{"compound": "TiNbAl6", "space_group": "C2/m", "system": "neutral Al vacancy (next to 8 Al, 3 Nb and 1 Ti), 24-atom cell, from the pure elements", "method": "DFT-PBEsol", "defect formation energy [eV]": 2.9}
{"compound": "orthorhombic IrSi", "method": "DFT-PBE", "remark": "doubtful: it includes the strain energy of another functional's geometry", "E_form [eV/atom]": -0.6, "experimental value": "formation enthalpy -134 kJ/mol (298 K)"}
{"compound": "gamma-InSe", "system": "substitutional cadmium on the indium site (Cd_{In}) (site 1 of 2), 1/14 substitution", "method": "r2SCAN+D3(BJ)", "unit-cell edge length a [Å]": 4.048, "cell length c [Å]": 24.85, "⟨d⟩ from the doped site to its 4 NNs [Å]": 2.686, "ΔV/V (per-atom volumes) [%]": -0.960}
{"compound": "ZrTi4N5", "space_group": "C2/m, monoclinic", "system": "neutral nitrogen vacancy (V_{N}) (next to 6 Ti), simulation box of 30 atoms", "method": "DFT-r2SCAN", "mean density of states in a window of roughly ±0.4 eV centred on E_F [states/eV per atom]": 0.422}
{"compound": "TiSi", "space_group": "Cmmm, orthorhombic", "system": "substitutional vanadium on the titanium site, +1.2% biaxial strain in the (100) plane, 1/16 doping", "method": "DFT-PBEsol", "unit-cell edge length a [Å]": 3.547, "b-axis lattice constant [Å]": 4.176, "cell length c [Å]": 3.831, "⟨d⟩ from the doped site to its 12 NNs [Å]": 2.696, "ΔV/V (per-atom volumes) [%]": -0.657}
{"compound": "wurtzite CuI", "method": "DFT-PBE", "cell volume per atom [A^3/atom]": 29, "experimental value": "volume 28.51 Å³/atom (diffraction)"}
{"compound": "BeZnSe2", "space_group": "P3m1, trigonal", "method": "PET-OMat-S (machine-learned potential)", "cell volume per atom [A^3/atom]": 20}
{"compound": "Ca4CTeI2(010) slab", "space_group": "C2/m, monoclinic", "system": "d_slab = 10.4 Å", "method": "SevenNet-l3i5 (machine-learned potential)", "surface energy γ [J/m^2]": 0.4}
{"compound": "CoAl6(110) slab", "space_group": "Immm, orthorhombic", "system": "d_slab = 11.3 Å", "method": "DFT-PBE", "average nearest-neighbour interatomic distance [Å]": 2.626, "film thickness measured between the outermost atomic centers [Å]": 9.362, "shortest interatomic distance d_min [Å]": 2.479}
{"compound": "ZrTiSi2O8", "space_group": "Pm, monoclinic", "method": "DFT-PBEsol", "cell volume per atom [A^3/atom]": 19}
{"compound": "ScNbN2Br2", "space_group": "Pmm2, orthorhombic", "method": "DFT (LDA)", "remark": "doubtful: it includes the strain energy of another functional's geometry", "E_form [eV/atom]": -1.7}
{"compound": "vacancy-ordered double perovskite Rb2WCl6", "space_group": "Fm-3m", "system": "(111) surface, 11.4 Å film", "method": "DFT-PBEsol", "mean density of states in a window of roughly ±0.2 eV centred on E_F [states/eV per atom]": 1.235}
{"compound": "Sr3P4(010) slab", "space_group": "Fdd2, orthorhombic", "system": "d_slab = 12.9 Å", "method": "DFT-r2SCAN", "electron affinity χ [eV]": 2.2}
{"compound": "B2 VFe", "method": "AM05", "net magnetic moment μ [μB/atom]": 0.4, "experimental value": "net moment 0.41 μB/atom (roughly)"}
{"compound": "3R-GaSe", "system": "neutral hydrogen in an interstitial position (H_{i}), 28-atom cell, Ga-rich growth conditions", "method": "PBEsol+D3(BJ)", "remark": "doubtful: it includes the strain energy of another functional's geometry", "defect formation energy [eV]": 1.3}
{"compound": "rutile SnO2(001) slab", "system": "d_slab = 8.0 Å", "method": "DFT-PBEsol", "theoretical VBM–CBM gap [eV]": 0.6, "experimental value": "bulk SnO2 (rutile, P42/mnm): band gap 3.62 eV (298 K)"}